Computed values

Compound & Space group & Case & Theory & Result & lab value \\
\hline
AlCo$_6$Mg$_5$ & Immm, No. 71 & - & DFT (r2SCAN) & B$_0$ 82 GPa & - \\
PtSbS & P2$_1$3, No. 198 & at 6 GPa & DFT (r2SCAN) & theoretical electronic band gap 0.0 eV & PtSbS (P213) at ambient pressure: band gap = 0 eV (a metal, no gap) \\
Cd3ZnSe4 & P-43m & on the lattice of Cd3ZnS4 & DD-r2SCANH & theoretical electronic band gap 2.3 eV & - \\
Au$_3$CuRb$_4$O$_8$ & Cm, No. 8 & at 2 GPa & DFT (PBEsol) & volume per atom 19 Å³ per atom & - \\